Calculated properties

| crystal | space group | system | method | remark | result | expt. |
|---|---|---|---|---|---|---|
| ZnSiO₃ | #12 | - | DFT (PBEsol) | - | Hill-averaged shear modulus GH 64.12 GPa; VRH Young's modulus 171.9 GPa; Poisson's ratio from the Hill-averaged bulk and shear moduli 0.341; longitudinal wave speed cL in a polycrystal 7.314 km s⁻¹; speed of sound (shear waves, polycrystal) 3.593 km s⁻¹ | - |
| ordered SnS₀.₅Se₀.₅ | #141 | - | DFT (PBEsol) | without LO-TO splitting | highest phonon wavenumber at q = 0 (without LO–TO splitting) 166 cm^-1 | - |
| Cs2SnP2 | Ibam | - | HSE06 hybrid DFT | - | conduction-band effective mass 0.24 m_e | - |
| HgSnS₂ | #123 | - | rev-vdW-DF2 | - | heat of formation -0.36 eV atom⁻¹ | - |
| CrMn₂Ni | #123 | -0.75% uniaxial strain along [100] | optPBE-vdW | doubtful | magnetization M 1.08 Bohr magnetons per atom | - |
| ordered Mg₀.₂₅Cd₀.₇₅Se₀.₂₅Te₀.₇₅ | #38 | - | BEEF-vdW | - | mean atomic volume 34.9 Å^3/atom | - |
| TiNbMoCu | #216 | -1% biaxial strain in the (001) plane | r2SCAN meta-GGA | - | N(E) within ~0.2 eV of EF 0.940 states/eV per atom; average electron speed at the Fermi level 3.457 10⁵ m/s; total energy per atom referenced to zero strain 1.496 meV per atom; mean in-plane stress (negative in compression) -1.603 GPa | - |
| BiFeO₃ | #167 | - | LDA+U | - | highest spin moment of any atom 4.187 μB | BiFeO3 (perovskite, R3c): ordered moment = 3.7 μB (for Fe, neutron diffraction) |
| V2SiSb3 | P-4m2 | - | SevenNet-l3i5 (machine-learned potential) | - | mean atomic volume 18.7 Å^3/atom | - |
| BeO | P42/mnm | -1% uniaxial strain along [001] | PET-MAD-S 1.6 (machine-learned potential) | - | total energy per atom referenced to zero strain 0.998 meV per atom; uniaxial stress σ (positive in tension) -4.457 GPa | - |
| MoZn3 | Pmm2 | - | r2SCAN+rVV10 | - | N(E) within ~0.2 eV of EF 0.343 states/eV per atom; average electron speed at the Fermi level 4.423 10⁵ m/s | - |
| rock-salt GaN | #225 | - | rSCAN | - | mean atomic volume 9.4 Å^3/atom | GaN (P63mc): volume = 11.52 Å³/atom (diffraction) |
| MgCrO2 | P4/mmm | - | MACE-MPA-0 (machine-learned potential) | not the ground state | mean atomic volume 10.5 Å^3/atom | - |
| CoC₂N₂S₂ | #12 | at 1.5 GPa | rVV10 | - | magnetization M 0.14 Bohr magnetons per atom | - |
| AgBiSeF₂ | #63 | - | HSE06 hybrid DFT | - | mass density 6.477 g cm⁻³; mean NN distance 2.381 Å; lattice parameter a 3.948 Å; b-axis lattice constant 15.62 Å; lattice constant c 7.213 Å; mean interatomic distance between selenium and its 2 nearest neighbouring atoms 2.462 Å | - |
| LiHSe | Cc | - | optB88-vdW | - | theoretical Eg 2.73 eV | - |
| ordered Sn₀.₂₅Ge₀.₆₂₅Si₀.₁₂₅ | #156 | -1.5% uniaxial strain along [0001] | r2SCAN meta-GGA | - | mean atomic volume 25.2 Å^3/atom | - |
| Ba₃Ca₂SnS₆ | #5 | on the lattice of Ba3Pb2SnS6 | DFT (PBEsol) | - | theoretical direct band gap 2.046 eV | - |
| Zn₂BC₂ | #139 | - | HSE06 hybrid DFT | - | N(E) within ~0.2 eV of EF 0.119 states/eV per atom; Hill-averaged shear modulus GH 31.15 GPa; VRH Young's modulus 86.74 GPa; single-crystal elastic constant C11 192.9 GPa; single-crystal elastic constant C12 111.5 GPa; single-crystal elastic constant C13 51.71 GPa | - |
| ordered GaAs₀.₅P₀.₅ | #8 | - | HSE06 hybrid DFT | doubtful: it includes the strain energy of another functional's geometry | excess enthalpy over a mechanical mixture of P63mc GaAs and P63mc GaP 8.372 meV per atom | - |
| Rb₂InBiIBr₅ | #1 | - | DFT (PBEsol) | doubtful | one-third of the trace of the high-frequency dielectric tensor 5.593; long-wavelength index of refraction (isotropic average) 2.365 | - |
| K2TeBr4I2 | I4/m | - | WC | doubtful: it includes the strain energy of another functional's geometry | heat of formation -1.07 eV atom⁻¹ | - |
| NbAgCo₃Ni | #160 | +1.5% biaxial strain in the (0001) plane | DFT (PBEsol) | - | mean atomic volume 12.4 Å^3/atom | - |
| MgLi₂SnTe₄ | #82 | - | PET-OMAD-S (machine-learned potential) | - | lowest Γ-point phonon frequency excluding acoustic modes (imaginary reported as negative) 40.80 cm^-1 | - |
| Sr₂AgAuO₄ | #12 | - | CAM-B3LYP | - | B0 91 GPa | - |
| Cs₂CdH₄ | #139 | - | DFT (PBEsol) | - | single-crystal elastic constant C13 7.82 GPa; single-crystal elastic constant C33 26.46 GPa; single-crystal elastic constant C44 5.68 GPa; Poisson's ratio from the Hill-averaged bulk and shear moduli 0.242; longitudinal wave speed cL in a polycrystal 2.570 km s⁻¹; speed of sound (shear waves, polycrystal) 1.498 km s⁻¹ | - |
| NaCdP | #194 | - | HSE06 hybrid DFT | - | theoretical direct band gap 1.038 eV | - |
| TaRuAs | F-43m | - | HSE06 hybrid DFT | - | theoretical direct band gap 1.760 eV | - |
| CuLu₃Sb₂Te₂ | #115 | - | HSE06 hybrid DFT | - | mean atomic volume 36.4 Å^3/atom | - |
| Cs2LiAlCl6 | Fm-3m | +2.25% biaxial strain in the (111) plane | HSE06 hybrid DFT | without LO-TO splitting | highest phonon wavenumber at q = 0 (without LO–TO splitting) 324 cm^-1 | - |
| ordered Cd₀.₆Hg₀.₄S₀.₂Se₀.₈ | #160 | - | r2SCAN meta-GGA | - | mean atomic volume 28.4 Å^3/atom | - |
| AlSb | P63/mmc | - | AM05 | - | mean atomic volume 23.2 Å^3/atom | AlSb (F-43m): volume = 28.86 Å³/atom (diffraction) |